Formula; Symmetry; System; Method; Volume per atom [Å³/atom]; lab value
ordered ZnS₀.₂₅Se₀.₇₅; Cm; -; r2SCAN meta-GGA; 21.9; -
NaTl3Br4; Cmmm; +2% uniaxial strain along [010]; MACE-MPA-0 (machine-learned potential); 36.7; -
WGe₂; I4/mmm; -0.5% uniaxial strain parallel to [110]; HSE06 hybrid DFT; 14.9; -
Hf₃TaS₆TeSe; Cm; -; HSE06+D3(BJ); 21.6; -
B19 VPt; Pmma; -; r2SCAN+SOC; 14.0; VPt (P4/mmm): volume 14.08 Å³/atom (diffraction)
Cs₂RbMg₃H₉; R3̄m; -1% uniaxial strain parallel to [112̄0]; DFT (PBEsol); 15.5; -
PtCuPS₂; Cmc2₁; -; HSE06 hybrid DFT; 16.5; -
ordered In₀.₂₅Ga₀.₇₅P₀.₇₅As₀.₂₅; P3m1; -; DFT-LDA; 21.6; -
MgScRh; I4mm; -; HSE06 hybrid DFT; 18.4; -
LaSc₂InN; P4/mmm; -; r2SCAN meta-GGA; 21.2; -
FeRh₂In; P4/mmm; -4.5% uniaxial strain parallel to [100]; r2SCAN meta-GGA; 14.8; -
CuAlCOCl₄; P1̄; +0.5% uniaxial strain parallel to [100]; rVV10; 23.0; unstrained CuAlCOCl4 (P-1): volume 24.41 Å³/atom (298 K, diffraction)
Mg₃Pt₂Au; P4/mmm; -; AM05; 15.9; -
InGeGaTe3; I4mm; +2% biaxial strain in the (100) plane; SCAN+rVV10; 28.0; -
TaAgAl; Imma; -; HSEsol; 15.9; -
ordered BeS₀.₂Te₀.₈; R3m; biaxially strained by +1% in the (101̄0) plane; DFT (PBEsol); 20.7; -